Computed values

With PBEsol, we obtain for HfTiIr$_2$Ag$_2$Ga$_2$ in P-4m2 a theoretical electronic band gap of 0.0 eV. Calculations on Be$_2$PbSiP$_4$ in I-4 (at the lattice parameters of Be$_2$GeSiP$_4$) with SG4 yield a theoretical electronic band gap of 0.0 eV. With PBEsol, we obtain for Nb2MoRu in Fm-3m a theoretical electronic band gap of 0.0 eV. Calculations on VS$_2$ in P6$_3$mc with HSE06 (remark: not the ground state; doubtful) yield a theoretical electronic band gap of 0.0 eV. Calculations on ZrSn$_2$S$_4$Se$_2$ in Cm (biaxially strained by +0.75% in the (010) plane) with HSE06+D3(BJ) yield a theoretical electronic band gap of 1.0 eV. With HSE06, we obtain for TaMo$_6$ in R-3m (biaxially strained by -1% in the (0001) plane) a theoretical electronic band gap of 0.0 eV. Calculations on MgZn$_2$O$_3$ in P-3m1 with mTASK yield a theoretical electronic band gap of 3.5 eV. Experiment gives MgZn2O3 (alloy, P63mc) a band gap of 3.99 eV (film, optical transmission). With GW (G0W0@r2SCAN), we obtain for Li$_2$Tl$_2$STe$_3$ in C2 ((001) biaxial strain, ε$_∥$ = +1%, ε$_⊥$ = 0) a theoretical electronic band gap of 1.5 eV. Calculations on Co$_4$CuAgAl$_4$ in Pm with MS-B86bl yield a theoretical electronic band gap of 0.0 eV. With OFR2, we obtain for WPt2 in Immm (+3% biaxial strain in the (001) plane, other dimensions held) a theoretical electronic band gap of 0.0 eV. Calculations on Sc$_4$AsP$_2$Te in Cmmm with rev-vdW-DF2 yield a theoretical electronic band gap of 0.0 eV. With GW (G0W0@HSE06), we obtain for rhombohedral KNbO3 in R3m (+2% biaxial strain in the (11-20) plane) a theoretical electronic band gap of 4.3 eV. Calculations on skutterudite IrSb$_3$ (biaxially strained by -0.8% in the (111) plane) with HSE06 yield a theoretical electronic band gap of 0.7 eV. With vdW-DF2, we obtain for V3C in Cmcm a theoretical electronic band gap of 0.0 eV. Calculations on Al$_2$S$_3$ in I4$_1$md with HSE06 yield a theoretical electronic band gap of 4.3 eV. Experimentally, Al2S3 (α, P61) has a band gap of 4.1 eV (300 K). With HISS, we obtain for Co$_2$Zn$_2$Ge in P-3m1 (-2.4% [11-20] uniaxial strain) a theoretical electronic band gap of 0.0 eV. Calculations on Mg2La3In in Cmmm with HISS yield a theoretical electronic band gap of 0.0 eV. With HSE06, we obtain for NiO2F2 in P-1 (+2.4% uniaxial strain along [010]) a theoretical electronic band gap of 2.1 eV. Calculations on Tl$_4$CuAg$_3$S$_4$ in I-42m with rVV10 yield a theoretical electronic band gap of 0.3 eV. With DD-RSH-CAM, we obtain for orthorhombic LaTaO$_4$ a theoretical electronic band gap of 6.2 eV. With HSE12, we obtain for Ca3YLu2Ni6 in Cmmm a theoretical electronic band gap of 0.0 eV. With PBEsol, we obtain for Cu$_3$Ir$_4$Sn$_2$ in P-3m1 a theoretical electronic band gap of 0.0 eV. Calculations on Sr$_2$Cu$_2$PAs in P-6m2 with HSE12+SOC (remark: doubtful) yield a theoretical electronic band gap of 0.8 eV. Calculations on MgCd$_2$Zn$_2$Te$_5$ in R3m with WC yield a theoretical electronic band gap of 0.8 eV. With HSE06, we obtain for Cr3Si in Pm-3n (-1.2% biaxial strain in the (001) plane) a theoretical electronic band gap of 0.0 eV. Measurements on unstrained Cr3Si (A15, Pm-3n) find a band gap of 0 eV (metallic, no gap). With HSEsol, we obtain for RhPt$_2$Zn in Cmmm (biaxially strained by -3% in the (001) plane) a theoretical electronic band gap of 0.0 eV. Calculations on BTeF in R3m with r2SCAN+D3(BJ) yield a theoretical electronic band gap of 2.2 eV. Calculations on ordered In$_{0.5}$Al$_{0.5}$Ge in P4/mmm (at the lattice parameters of InAlSn$_2$) with SCAN yield a theoretical electronic band gap of 0.0 eV. With r2SCAN+rVV10, we obtain for Ti$_2$PdN in R3m a theoretical electronic band gap of 0.0 eV. With rVV10, we obtain for Au2Al2Se3S in Pm a theoretical electronic band gap of 1.3 eV. With HISS, we obtain for AgCuTl2S4 in I-42m a theoretical electronic band gap of 0.7 eV. With HISS, we obtain for Mg$_3$Hf$_4$Zr$_2$ in P-1 (under an applied pressure of 4 GPa) a theoretical electronic band gap of 0.0 eV.